Crystal & Symmetry & System & Functional & Remark & Result & measured \\
\hline
Pb7Bi2 & No. 162 & -2.4% equibiaxial strain in (0001) & HSE & doubtful: the k-mesh, or the interpolation on it, may be too coarse & density of states N(E) averaged over approximately E_F ± 0.2 eV 0.587 states/eV per atom; strain energy 9.505 meV atom⁻¹; average of the two in-plane principal stresses (tension taken as positive) -1.881 GPa & - \\
Ni3AgSn2Sb & Cm & +3% biaxial strain in the (100) plane, other dimensions held & r²SCAN & - & density of states N(E) averaged over approximately E_F ± 0.2 eV 0.445 states/eV per atom; strain energy 22.04 meV atom⁻¹; average of the two in-plane principal stresses (tension taken as positive) 6.257 GPa & - \\
RuCo3Pt2Ni2 & P-4m2 & at 4 GPa & WC & - & density of states N(E) averaged over approximately E_F ± 0.2 eV 1.365 states/eV per atom; DOS spin polarization near E_F -28.45 %; highest spin magnetic moment among all atomic sites 1.630 μ_B & - \\
Ni5Cu & No. 187 & (0001)-plane biaxial strain: +1.5%, cell clamped out of plane & HSE & - & density of states N(E) averaged over approximately E_F ± 0.2 eV 0.303 states/eV per atom; DOS spin polarization near E_F -24.92 %; highest spin magnetic moment among all atomic sites 1.064 μ_B & - \\
GdCoPb5 & No. 123 & - & HSE & - & density of states N(E) averaged over approximately E_F ± 0.2 eV 0.464 states/eV per atom; DOS spin polarization near E_F -20.35 %; highest spin magnetic moment among all atomic sites 7.162 μ_B & - \\
Hf2AuNiCu2In2 & P-4m2 & - & HSE12s+SOC & - & density of states N(E) averaged over approximately E_F ± 0.2 eV 0.185 states/eV per atom & - \\
gamma-Nb4N3 & No. 139 & +1.5% axial strain along [110] at fixed cross-section & r²SCAN & - & density of states N(E) averaged over approximately E_F ± 0.2 eV 0.372 states/eV per atom; strain energy 4.074 meV atom⁻¹; uniaxial normal stress (compression negative) 7.377 GPa & - \\
Rh2CoSb & No. 139 & - & PBEsol+SOC & - & density of states N(E) averaged over approximately E_F ± 0.2 eV 0.574 states/eV per atom; highest spin magnetic moment among all atomic sites 1.571 μ_B; maximum on-site orbital magnetic moment (absolute value) 0.135 μ_B & ordered moment 1.95 μB (single crystal, for Co, 25 K, XMCD sum rules) \\
TaNbPd & No. 129 & -4.5% equibiaxial strain in (001) & GGA-PBEsol & - & density of states N(E) averaged over approximately E_F ± 0.2 eV 0.713 states/eV per atom; strain energy 65.14 meV atom⁻¹; average of the two in-plane principal stresses (tension taken as positive) -13.64 GPa & - \\
Ni5GaSi & No. 123 & - & GGA-PBEsol & - & density of states N(E) averaged over approximately E_F ± 0.2 eV 0.944 states/eV per atom & - \\
CoAg & No. 166 & (0001)-plane biaxial strain: +1.6%, cell clamped out of plane & GGA-PBEsol & - & density of states N(E) averaged over approximately E_F ± 0.2 eV 1.179 states/eV per atom; average v_F 3.122 10⁵ m/s; DOS spin polarization near E_F -75.05 %; highest spin magnetic moment among all atomic sites 1.784 μ_B; uniaxial magnetocrystalline anisotropy constant K_u (positive for easy axis) -1.072 MJ/m³; μ_orb of the most magnetic element 0.104 μ_B & - \\
YHfGe & No. 139 & - & MS2 & - & density of states N(E) averaged over approximately E_F ± 0.2 eV 1.304 states/eV per atom & - \\
HfCuGeSi & No. 129 & - & r²SCAN & - & density of states N(E) averaged over approximately E_F ± 0.2 eV 0.371 states/eV per atom & - \\
Zr6GaSi & No. 187 & - & r²SCAN & - & density of states N(E) averaged over approximately E_F ± 0.2 eV 0.571 states/eV per atom & - \\
SnSi4C & No. 44 & (001)-plane biaxial strain: -3.6%, cell clamped out of plane & GGA-PBEsol & - & density of states N(E) averaged over approximately E_F ± 0.2 eV 0.232 states/eV per atom; strain energy 36.21 meV atom⁻¹; average of the two in-plane principal stresses (tension taken as positive) -9.484 GPa & - \\
Ta4Mo3 & No. 12 & +1% equibiaxial strain in (001) & r²SCAN & - & density of states N(E) averaged over approximately E_F ± 0.2 eV 0.689 states/eV per atom; strain energy 3.778 meV atom⁻¹; average of the two in-plane principal stresses (tension taken as positive) 3.660 GPa & - \\
tin ditelluride & No. 166 & - & HSE & - & density of states N(E) averaged over approximately E_F ± 0.2 eV 0.280 states/eV per atom & - \\
Co2In & P63/mmc & - & LAK & - & density of states N(E) averaged over approximately E_F ± 0.2 eV 0.674 states/eV per atom; DOS spin polarization near E_F -64.55 %; highest spin magnetic moment among all atomic sites 2.074 μ_B & - \\
TiRuPt2Si5 & No. 156 & uniaxial strain ∥ [0001]: -1.5% & GGA-PBEsol & - & density of states N(E) averaged over approximately E_F ± 0.2 eV 0.372 states/eV per atom; strain energy 1.937 meV atom⁻¹; uniaxial normal stress (compression negative) -2.236 GPa & - \\
Ta3B4 & No. 71 & +2.4% equibiaxial strain in (001) & GGA-PBEsol & - & density of states N(E) averaged over approximately E_F ± 0.2 eV 0.281 states/eV per atom; strain energy 22.12 meV atom⁻¹; average of the two in-plane principal stresses (tension taken as positive) 14.44 GPa & - \\
FePd4Ni4 & C2/m & - & r²SCAN & - & density of states N(E) averaged over approximately E_F ± 0.2 eV 0.891 states/eV per atom; DOS spin polarization near E_F -75.37 %; highest spin magnetic moment among all atomic sites 3.455 μ_B & - \\
Fe6Co & No. 166 & at a pressure of 4.5 GPa & r²SCAN & - & density of states N(E) averaged over approximately E_F ± 0.2 eV 0.552 states/eV per atom; DOS spin polarization near E_F -54.32 %; highest spin magnetic moment among all atomic sites 2.849 μ_B; μ_orb of the most magnetic element 0.042 μ_B & - \\
Y2Ag4In3 & No. 164 & - & AM05 & - & density of states N(E) averaged over approximately E_F ± 0.2 eV 0.339 states/eV per atom & - \\
TaCoNi2Al4 & P4/mmm & - & DFT-LDA & - & density of states N(E) averaged over approximately E_F ± 0.2 eV 0.485 states/eV per atom; DOS spin polarization near E_F -0.58 %; highest spin magnetic moment among all atomic sites 0.634 μ_B & - \\
TiMn4In & No. 216 & - & AM05+SOC & doubtful & density of states N(E) averaged over approximately E_F ± 0.2 eV 1.515 states/eV per atom; highest spin magnetic moment among all atomic sites 2.487 μ_B; maximum on-site orbital magnetic moment (absolute value) 0.022 μ_B & - \\
Nb2Cu & No. 194 & at a pressure of 20 GPa & mBEEF & - & density of states N(E) averaged over approximately E_F ± 0.2 eV 0.784 states/eV per atom & - \\
Ta3B2 & No. 127 & - & r2SCAN+rVV10 & - & density of states N(E) averaged over approximately E_F ± 0.2 eV 0.238 states/eV per atom & - \\
Sc3O & No. 182 & (0001)-plane biaxial strain: +1.5%, cell clamped out of plane & r²SCAN & - & density of states N(E) averaged over approximately E_F ± 0.2 eV 1.256 states/eV per atom; strain energy 4.987 meV atom⁻¹; average of the two in-plane principal stresses (tension taken as positive) 3.045 GPa & - \\
TaRuCoAl & Pmmm & on the lattice of TaRuCoCu & GGA-PBEsol & - & density of states N(E) averaged over approximately E_F ± 0.2 eV 0.572 states/eV per atom; average v_F 3.885 10⁵ m/s; highest spin magnetic moment among all atomic sites 0.000 μ_B & - \\
trinickel aluminide & No. 65 & - & GGA-PBEsol & - & density of states N(E) averaged over approximately E_F ± 0.2 eV 0.903 states/eV per atom & - \\
Sn5SiC4 & R3m & at 4 GPa & MS-PBEl & doubtful: the k-mesh, or the interpolation on it, may be too coarse & density of states N(E) averaged over approximately E_F ± 0.2 eV 0.357 states/eV per atom & - \\
GaB3NP3 & Pm & - & BEEF-vdW & - & density of states N(E) averaged over approximately E_F ± 0.2 eV 0.072 states/eV per atom & - \\